crystal; symmetry; case; measured; theory; remark; result
Rb4F3Br; Pmmm; -; -; HSE06; -; heat of formation -2.46 eV atom⁻¹
Sr2LuSbO6; C2/m, No. 12; -; -; PBE0; -; calculated band gap Eg 6.17 eV
MnCoNi2; Pmmm, No. 47; +0.75% isotropic strain within the (001) plane; -; PBEsol; -; "length of lattice vector a 2.481 angstrom; b-axis length 3.529 angstrom; lattice parameter c 4.919 angstrom; calculated density 8.917 g/cm^3; mean nearest-neighbour distance 2.433 angstrom; smallest first-neighbour distance of nickel 2.407 angstrom"
CaLaGaGe; Amm2, No. 38; -; -; r2SCAN+SOC; -; "electronic DOS in a window of about ±0.2 eV centered on the Fermi energy 0.402 states/eV per atom; ⟨vF⟩ 3.420 10⁵ m/s"
Nb3Ru5Ir4; Pmmm, No. 47; -; -; PBEsol; -; Debye temperature from elastic wave velocities 462.1 K
hexagonal CdTe; -; applied [0001]–[11-20] shear of +3%; CdTe (P63mc): band gap 1.47 eV (film, UV-Vis absorption); r2SCANh; -; calculated band gap Eg 1.65 eV
PtS; P42/mmc, No. 131; +1.5% (001) biaxial strain, out-of-plane dimension fixed; -; PET-OMAD-S (machine-learned potential); -; "strain energy per atom 5.864 meV atom⁻¹; mean biaxial stress (tension positive) 3.203 GPa"
Ta2TiSiC4; P3m1, No. 156; -; -; PET-OMat-S (machine-learned potential); -; "modulus of rigidity (Hill average) 64.99 GPa; modulus of elasticity (Hill average) 174.4 GPa; C11 287.5 GPa; C12 115.5 GPa; C13 148.8 GPa; C33 257.4 GPa"
NaAg3HfS4; Ima2, No. 46; -; -; PBEsol; -; electron band mass 0.40 mₑ
MnRuRhGa; R3m, No. 160; -; -; HSE06; -; "electronic DOS in a window of about ±0.4 eV centered on the Fermi energy 0.318 states/eV per atom; highest spin magnetic moment among all atomic sites 4.029 Bohr magnetons"
LiIr2CuO6; R3, No. 146; -; -; LAK; -; electronic DOS in a window of about ±0.2 eV centered on the Fermi energy 0.549 states/eV per atom
Al3BP3Sb; Amm2, No. 38; -; -; HSE06; -; calculated band gap Eg 1.37 eV
C4H12F4O2Te2Pb2; P-1; at 4.5 GPa; -; SG4; -; reciprocal of the direction-averaged inverse hole effective mass 1.668 mₑ
Pt4Au2Ag3; C2/m, No. 12; -; -; EAM (force field); without LO-TO splitting; maximum zone-center phonon frequency (no LO-TO splitting) 185 cm-1
ordered Mg0.5Cd0.5Se0.75Te0.25; C2, No. 5; -; -; WC; -; atomic volume 28.6 Å3/atom
Mg2LuSbO6; R3, No. 146; -; -; SevenNet-0 (machine-learned potential); -; "modulus of rigidity (Hill average) 76.75 GPa; modulus of elasticity (Hill average) 196.6 GPa; C11 257.8 GPa; C12 109.2 GPa; C13 95.52 GPa; C33 233.3 GPa"
Mn2Pd3Al; P4mm, No. 99; AFM stacking of FM (001) layers; -; PBEsol; -; "length of lattice vector a 3.222 angstrom; lattice parameter c 8.310 angstrom; calculated density 8.779 g/cm^3; mean nearest-neighbour distance 2.591 angstrom"
SrBi2S6; P-31m; -; -; r²SCAN; -; "calculated density 4.570 g/cm^3; mean nearest-neighbour distance 2.668 angstrom; length of lattice vector a 6.679 angstrom; lattice parameter c 6.565 angstrom; mean distance between the sulfur site and the 2 closest atoms 2.622 angstrom"
CrFe5Al4; P4/mmm, No. 123; -; -; r²SCAN; doubtful: the cell isn't fully relaxed; atomic volume 11.7 Å3/atom
Ni2HfGe2; I4/mmm; -; -; MS0; -; electronic DOS in a window of about ±0.2 eV centered on the Fermi energy 0.499 states/eV per atom
In2SnSTe2; P3m1, No. 156; -; -; MACE-MPA-0 (machine-learned potential); -; "C44 17.63 GPa; Poisson's ratio from the Hill-averaged bulk and shear moduli 0.333; longitudinal wave speed cL in a polycrystal 3.101 km/s; polycrystalline transverse sound velocity 1.551 km/s; Debye temperature from elastic wave velocities 168.9 K"
Cu3AgNb4O12; P1; at 5 GPa; -; HSE06; -; calculated smallest direct gap 2.076 eV
scheelite-type ScVO4; I41/a; -1.6% uniaxial strain along [110]; unstrained ScVO4 (I41/amd): volume 11.79 Å³/atom (296 K, diffraction); r²SCAN; -; atomic volume 10.5 Å3/atom
Zr3GeO; Cmcm, No. 63; -; -; SevenNet-l3i5 (machine-learned potential); -; atomic volume 17.1 Å3/atom
K2VBr6; Fm-3m, No. 225; AFM stacking of FM (001) layers; -; HSE06; -; calculated band gap Eg 1.65 eV
ordered CuGa0.5Al0.5O2; P-3m1, No. 164; +1.6% (0001) biaxial strain, out-of-plane dimension fixed; -; revTPSS; -; electron band mass 0.52 mₑ
Co3Ni; P-6m2; at 16 GPa; -; PBEsol; -; "electronic DOS in a window of about ±0.2 eV centered on the Fermi energy 0.930 states/eV per atom; ⟨vF⟩ 3.092 10⁵ m/s; near-EF spin polarization -65.73 %; highest spin magnetic moment among all atomic sites 1.550 Bohr magnetons; orbital moment m_orb of the most strongly magnetic element 0.060 Bohr magnetons"
Fe2InN; P63/mmc, No. 194; -; -; PBEsol; -; magnetization M 0.42 μB/atom
Pd4NiAuSn2; Pmmm; on the lattice of Pd4NiCuSn2; -; HSE06; -; electronic DOS in a window of about ±0.2 eV centered on the Fermi energy 0.261 states/eV per atom
Ti2MoNi; Fm-3m, No. 225; -; -; PBEsol; -; atomic volume 14.1 Å3/atom
RbBrI6; R-3m, No. 166; -; -; DD-RSH-CAM; doubtful; optical transition energy (median) 4.369 eV
CrPt; P4/mmm, No. 123; -; -; mBEEF; -; atomic volume 13.8 Å3/atom